We ran PET-OMat-S (machine-learned potential) on austenitic Ni2MnGa and found that its cell volume per atom is 12 Å³ per atom. We ran r²SCAN+rVV10 on tolbachite (CuCl2) (C2/m) and found that its cell volume per atom is 21 Å³ per atom. In the lab, it shows a volume of 21.92 Å³/atom (diffraction). We ran PET-MAD-S 1.6 (machine-learned potential) on Ru7B3 (P63mc) (+2% biaxial strain in the (10-10) plane) and found that its cell volume per atom is 12 Å³ per atom. When unstrained Ru7B3 (P63mc) is measured, the volume is 11.37 Å³/atom (diffraction). We ran PET-OMat-S (machine-learned potential) on NaLuO2 (I41/amd, tetragonal) and found that its cell volume per atom is 13 Å³ per atom. We ran PET-OMat-S+D3(BJ) (machine-learned potential) on AlBNP (P-6m2, hexagonal) (+2% strain applied along the [11-20] axis) and found that its cell volume per atom is 14 Å³ per atom. We ran MS2 on fluorite-type LaH2 (Fm-3m) and found that its cell volume per atom is 15 Å³ per atom. Measurements on LaH2 (Fm-3m) find a volume of 15.17 Å³/atom (diffraction). We ran GGA-PBEsol on YNiAl (P-62m, hexagonal) and found that its cell volume per atom is 18 Å³ per atom. We ran LDA on In4Sb3P (P-43m) (+1.5% uniaxial strain along [110]) and found that its cell volume per atom is 31 Å³ per atom. We ran GGA-PBEsol on Rb2CuSbCl6 (Fm-3m) and found that its cell volume per atom is 26 Å³ per atom. We ran RPBE on LaRu2P2 (I4/mmm) and found that its cell volume per atom is 18 Å³ per atom. When LuMnHg2 (P4/mmm, tetragonal) is calculated with GGA-PBEsol, the cell volume per atom is 20 Å³ per atom. When Sn3Ge8Si3 (Cm, monoclinic) (+2.25% strain applied along the [001] axis) is calculated with GGA-PBE, the cell volume per atom is 26 Å³ per atom. When ScTaO4 (P-4m2, tetragonal) is calculated with PET-MAD-S 1.6 (machine-learned potential), the cell volume per atom is 11 Å³ per atom. When MgTi2O5 (Pmmn, orthorhombic) is calculated with SevenNet-l3i5 (machine-learned potential), the cell volume per atom is 13 Å³ per atom. When MgTi2O5 (Cmcm) is measured, the volume is 11.37 Å³/atom (diffraction). When Sn3SeTe2 (P-3m1, trigonal) is calculated with PET-OMAD-S (machine-learned potential), the cell volume per atom is 29 Å³ per atom. We ran GGA-PBEsol on MgInAlO4 (R3m) (at 4.5 GPa) and found that its cell volume per atom is 11 Å³ per atom. When CuAsF4 (R-3m) is calculated with r²SCAN, the cell volume per atom is 12 Å³ per atom. When Sn2ZnO3 (Cmm2, orthorhombic) (under 6 GPa pressure) is calculated with r²SCAN+D3(BJ), the cell volume per atom is 15 Å³ per atom. We ran PET-MAD-S 1.6 (machine-learned potential) on ordered AlP0.25As0.75 (Pmm2, orthorhombic) and found that its cell volume per atom is 22 Å³ per atom. When ordered Hf0.25Zr0.5Ti0.25O2 (Pm, monoclinic) (biaxially strained by +1.2% in the (001) plane) is calculated with GGA-PBEsol, the cell volume per atom is 11 Å³ per atom. When ordered InGa0.5Al0.5O3 (R3, rhombohedral) is calculated with GGA-PBEsol, the cell volume per atom is 11 Å³ per atom. We ran PET-OMat-S (machine-learned potential) on Ge3Sn3N8 (P-6) and found that its cell volume per atom is 15 Å³ per atom. We ran GGA-PBEsol on AlBP2 (P-4m2) and found that its cell volume per atom is 16 Å³ per atom. We ran PET-OMat-S (machine-learned potential) on Zr3Ag3Cd2 (Pmm2, orthorhombic) and found that its cell volume per atom is 21 Å³ per atom.